First-principles data

With DFT-PBEsol, we obtain for Hf2PbCaO6 (Imm2) (remark: without LO-TO splitting) a highest zone-center phonon of 794 cm⁻¹. With DFT-r2SCAN, we obtain for Ag3NaK4O4 (I-42m) (remark: doubtful) a hole mass (harmonic mean over directions) of 2.063 m_e. With DFT-HSE06, we obtain for Ag2LiSbS4 (I-4) (-0.5% strain applied along the [110] axis) a theoretical band gap of 1.98 eV. With DFT-r2SCAN, we obtain for In4AuCuSc6 (I4/mmm) (+3% isotropic strain within the (001) plane) a lattice constant a of 4.859 Å, a lattice constant c of 21.68 Å, a density of 6.422 g/cm³, a mean distance to the nearest neighbour of 2.991 Å, a shortest distance from Sc to its first shell of neighbours of 2.894 Å and a longest distance from Sc to its first shell of neighbours of 3.436 Å. With GAM, we obtain for RuNiSrGe2 (I-4m2) a volume of 19.1 Å³ per atom. When unstrained Y2O3 (Ia-3) is measured, the volume is 14.87 Å³/atom (diffraction). Calculations on monoclinic Y2O3 (C2/m) (+1.5% uniaxial strain along [100]) with DFT-HSE06 yield a volume of 13.8 Å³ per atom. Calculations on KAsF4 (C2) ((001)-plane biaxial strain: +1.5%, cell clamped out of plane) with DFT-r2SCAN yield a mean distance to the nearest neighbour of 1.984 Å and a longest distance from As to its first shell of neighbours of 1.930 Å. Calculations on Al4CdAs4S (R3m) (+0.75% isotropic strain within the (0001) plane) with DFT-PBEsol yield a volume of 23.5 Å³ per atom. Calculations on europium disilicide (I4/mmm) with DFT-PBEsol (remark: without LO-TO splitting) yield a highest zone-center phonon of 443 cm⁻¹. Calculations on Zn2Ge2P3Bi (C2) with DFT (LDA) yield a formation energy of 0.02 eV per atom. Calculations on Al2GaIn3N6 (P3m1) with DFT-HSE06 yield a lattice constant a of 3.325 Å, a lattice constant c of 16.34 Å, a density of 5.862 g/cm³, a mean distance to the nearest neighbour of 1.974 Å, a shortest distance from In to its first shell of neighbours of 2.087 Å and a longest distance from In to its first shell of neighbours of 2.178 Å. Calculations on Ru7Ta (P-6m2) with DFT (LDA) yield a density of states within about 0.2 eV of the Fermi level of 0.874 states/eV per atom. Calculations on Hf8CN (Fm-3m) with DFT-r2SCAN (remark: without LO-TO splitting) yield a highest zone-center phonon of 543 cm⁻¹. With DFT-r2SCAN, we obtain for Pt3Ru (Pm-3m) a bulk modulus of 289 GPa. Calculations on BaLuF5 (P4/mmm) with DFT-r2SCAN yield a hole mass (harmonic mean over directions) of 2.659 m_e. With DFT-PBEsol, we obtain for AlSc2Si2 (P4/mbm) a formation energy of -0.78 eV per atom. Calculations on Al2RbCsS4 (C2) with MS0 yield a volume of 30.7 Å³ per atom. With DFT-r2SCAN, we obtain for AlV3Nb2 (R-3m) (+1.2% isotropic strain within the (11-20) plane) a lowest optical phonon at the zone centre (negative if imaginary) of 134.2 cm⁻¹. With r2SCAN+rVV10, we obtain for Ni3W (P63/mmc) a volume of 11.5 Å³ per atom. Calculations on Cs2Sn2Cl5I (Amm2) (+2% biaxial strain in the (001) plane, other dimensions held) with M06-2X yield a theoretical smallest direct gap of 4.408 eV. Calculations on RhFe2Cr (I4/mmm) with DFT-PBEsol (remark: doubtful) yield a lattice constant a of 3.607 Å, a lattice constant c of 7.261 Å, a density of 9.374 g/cm³ and a mean distance to the nearest neighbour of 2.550 Å. Calculations on InAl3Sc4O12 (P-1) with DFT-r2SCAN (remark: doubtful: the cell and its end members may not have kept one structure) yield an energy of mixing from ScAlO3 and ScInO3 in the Pnma structure of 30.17 meV/atom. With DFT-r2SCAN, we obtain for AgAuCuSbSe4 (P222) a formation energy of 0.07 eV per atom. Calculations on Pb3ZnS2Se2 (Pmm2) with SCAN (remark: doubtful: it includes the strain energy of another functional's geometry) yield a formation energy of -0.53 eV per atom.